## MnAs2O6 (P-31m)
r2SCAN meta-GGA results
maximum zone-center phonon frequency without the nonanalytic correction: 735 1/cm
IR intensity ratio I_max/ΣI: 44 %
IR intensity of the strongest mode: 2732 km/mol per formula unit
total integrated infrared absorption intensity per unit volume: 65.57 km/mol per Å³
ν (strongest IR line): 534 1/cm

## manganese chromite (MnCr₂O₄) (Fd3̄m, No. 227)
r2SCAN+U+rVV10 results
maximum zone-center phonon frequency without the nonanalytic correction: 689 1/cm
IR intensity ratio I_max/ΣI: 62 %
IR intensity of the strongest mode: 2938 km/mol per formula unit
total integrated infrared absorption intensity per unit volume: 63.01 km/mol per Å³
ν (strongest IR line): 464 1/cm

## lammerite (copper arsenate) (P2₁/c, No. 14)
r2SCAN+U results
maximum zone-center phonon frequency without the nonanalytic correction: 859 1/cm
IR intensity ratio I_max/ΣI: 21 %
IR intensity of the strongest mode: 1476 km/mol per formula unit
total integrated infrared absorption intensity per unit volume: 48.31 km/mol per Å³
ν (strongest IR line): 772 1/cm

## barium monoferrite (BaFe₂O₄) (Cmc2₁, No. 36)
r2SCAN+U results
maximum zone-center phonon frequency without the nonanalytic correction: 777 1/cm
IR intensity ratio I_max/ΣI: 22 %
IR intensity of the strongest mode: 1005 km/mol per formula unit
total integrated infrared absorption intensity per unit volume: 41.17 km/mol per Å³
ν (strongest IR line): 609 1/cm

## Hg₄In₂O₇ (P6₃/mmc, No. 194)
r2SCAN meta-GGA results
maximum zone-center phonon frequency without the nonanalytic correction: 561 1/cm

## holmium aluminate perovskite
r2SCAN meta-GGA results
maximum zone-center phonon frequency without the nonanalytic correction: 739 1/cm
scattering efficiency S of the strongest band at Raman shifts from 120 to 400 cm⁻¹: 23.2 10⁻⁹ per cm and steradian
integrated intensity of the strongest Raman peak between 120 and 400 cm⁻¹ relative to the whole spectrum: 21 %
combined scattering efficiency of all Raman peaks from 120 to 400 cm⁻¹ (longitudinal optical phonons omitted): 76.2 10⁻⁹ per cm and steradian

## Ca4Sb2O9 (P-3c1)
r2SCAN meta-GGA results
maximum zone-center phonon frequency without the nonanalytic correction: 690 1/cm
scattering efficiency S of the strongest band at Raman shifts from 120 to 400 cm⁻¹: 38.5 10⁻⁹ per cm and steradian
integrated intensity of the strongest Raman peak between 120 and 400 cm⁻¹ relative to the whole spectrum: 10 %
combined scattering efficiency of all Raman peaks from 120 to 400 cm⁻¹ (longitudinal optical phonons omitted): 138.2 10⁻⁹ per cm and steradian

## GdCuW₂O₈ (P1̄, No. 2)
r2SCAN+U results
maximum zone-center phonon frequency without the nonanalytic correction: 924 1/cm
IR intensity ratio I_max/ΣI: 12 %
IR intensity of the strongest mode: 1294 km/mol per formula unit
total integrated infrared absorption intensity per unit volume: 68.90 km/mol per Å³

## B20 CoSi (P213)
r2SCAN meta-GGA results
maximum zone-center phonon frequency without the nonanalytic correction: 441 1/cm
lowest optic-mode frequency ω_opt,min: 205 1/cm
root mean square phonon frequency ω_rms: 302.1 1/cm
experimental value: highest zone-centre phonon = 423.4 cm⁻¹ (B20 cubic, single crystal, 40 K, inelastic neutron scattering)

## AgZnInSe₃ (Cm, No. 8)
r2SCAN+rVV10 results
maximum zone-center phonon frequency without the nonanalytic correction: 234 1/cm
ν (strongest IR line): 209 1/cm
IR intensity ratio I_max/ΣI: 25 %
IR intensity of the strongest mode: 237 km/mol per formula unit
total integrated infrared absorption intensity per unit volume: 6.08 km/mol per Å³

## Hg₂Cd₂ZnTe₅ (I4̄m2, No. 119)
r2SCAN meta-GGA results
maximum zone-center phonon frequency without the nonanalytic correction: 172 1/cm

## Sb₄O₅I₂ (P2₁/c, No. 14)
r2SCAN+rVV10 results
maximum zone-center phonon frequency without the nonanalytic correction: 819 1/cm
scattering efficiency S of the strongest band at Raman shifts from 120 to 400 cm⁻¹: 534.5 10⁻⁹ per cm and steradian
integrated intensity of the strongest Raman peak between 120 and 400 cm⁻¹ relative to the whole spectrum: 10 %
combined scattering efficiency of all Raman peaks from 120 to 400 cm⁻¹ (longitudinal optical phonons omitted): 2156.7 10⁻⁹ per cm and steradian

## HgCl2 (Pnma)
rev-vdW-DF2 results
maximum zone-center phonon frequency without the nonanalytic correction: 361 1/cm
ν (strongest Raman line): 292.7 1/cm

## NaCeMo2O8 (I-4)
r2SCAN+U results
maximum zone-center phonon frequency without the nonanalytic correction: 899 1/cm
IR intensity ratio I_max/ΣI: 31 %
IR intensity of the strongest mode: 3195 km/mol per formula unit
total integrated infrared absorption intensity per unit volume: 62.19 km/mol per Å³
ν (strongest IR line): 789 1/cm

## ScZr₂Bi (Cmcm, No. 63)
r2SCAN meta-GGA results
maximum zone-center phonon frequency without the nonanalytic correction: 220 1/cm
lowest optic-mode frequency ω_opt,min: 51 1/cm
root mean square phonon frequency ω_rms: 146 1/cm

## MgMnB₂O₅ (P1̄, No. 2)
r2SCAN+U results
maximum zone-center phonon frequency without the nonanalytic correction: 1467 1/cm
IR intensity ratio I_max/ΣI: 27 %
IR intensity of the strongest mode: 1880 km/mol per formula unit
total integrated infrared absorption intensity per unit volume: 79.04 km/mol per Å³

## tricalcium aluminate (Ca₃Al₂O₆) (I4/mmm, No. 139)
r2SCAN meta-GGA results
maximum zone-center phonon frequency without the nonanalytic correction: 780 1/cm
scattering efficiency S of the strongest band at Raman shifts from 120 to 400 cm⁻¹: 9.5 10⁻⁹ per cm and steradian

## ScTi₂N₂ (Immm, No. 71)
r2SCAN meta-GGA results
maximum zone-center phonon frequency without the nonanalytic correction: 566 1/cm
lowest optic-mode frequency ω_opt,min: 239 1/cm
root mean square phonon frequency ω_rms: 394 1/cm

## K₂Dy(CO₃)(PO₄) (P2₁/m, No. 11)
r2SCAN meta-GGA results
maximum zone-center phonon frequency without the nonanalytic correction: 1628 1/cm
scattering efficiency S of the strongest band at Raman shifts from 700 to 1400 cm⁻¹: 16.6 10⁻⁹ per cm and steradian
integrated intensity of the strongest Raman peak between 700 and 1400 cm⁻¹ relative to the whole spectrum: 11 %
combined scattering efficiency of all Raman peaks from 700 to 1400 cm⁻¹ (longitudinal optical phonons omitted): 49.7 10⁻⁹ per cm and steradian

## sodium gallate (NaGaO₂) (Pna2₁, No. 33)
r2SCAN meta-GGA results
maximum zone-center phonon frequency without the nonanalytic correction: 746 1/cm
frequency of the most intense Raman mode in the 120–400 cm⁻¹ range: 153 1/cm
scattering efficiency S of the strongest band at Raman shifts from 120 to 400 cm⁻¹: 6.4 10⁻⁹ per cm and steradian
integrated intensity of the strongest Raman peak between 120 and 400 cm⁻¹ relative to the whole spectrum: 5 %
combined scattering efficiency of all Raman peaks from 120 to 400 cm⁻¹ (longitudinal optical phonons omitted): 16.8 10⁻⁹ per cm and steradian

## GaV₃O₉ (C2/c, No. 15)
r2SCAN meta-GGA results
maximum zone-center phonon frequency without the nonanalytic correction: 1043 1/cm
frequency of the most intense Raman mode in the 700–1400 cm⁻¹ range: 1010 1/cm
scattering efficiency S of the strongest band at Raman shifts from 700 to 1400 cm⁻¹: 500.5 10⁻⁹ per cm and steradian
integrated intensity of the strongest Raman peak between 700 and 1400 cm⁻¹ relative to the whole spectrum: 37 %
combined scattering efficiency of all Raman peaks from 700 to 1400 cm⁻¹ (longitudinal optical phonons omitted): 651.3 10⁻⁹ per cm and steradian

## Ti2Be2Ga (Cmmm)
r2SCAN meta-GGA results
maximum zone-center phonon frequency without the nonanalytic correction: 654 1/cm
lowest optic-mode frequency ω_opt,min: 169 1/cm
root mean square phonon frequency ω_rms: 363 1/cm

## DyTiSbO6 (P312)
r2SCAN meta-GGA results
maximum zone-center phonon frequency without the nonanalytic correction: 693 1/cm
scattering efficiency S of the strongest band at Raman shifts from 700 to 1400 cm⁻¹: 0.0 10⁻⁹ per cm and steradian
combined scattering efficiency of all Raman peaks from 700 to 1400 cm⁻¹ (longitudinal optical phonons omitted): 0.0 10⁻⁹ per cm and steradian

## Mg₅Ta₃N₈ (R3̄m, No. 166)
r2SCAN meta-GGA results
maximum zone-center phonon frequency without the nonanalytic correction: 712 1/cm
lowest optic-mode frequency ω_opt,min: 48 1/cm
root mean square phonon frequency ω_rms: 420 1/cm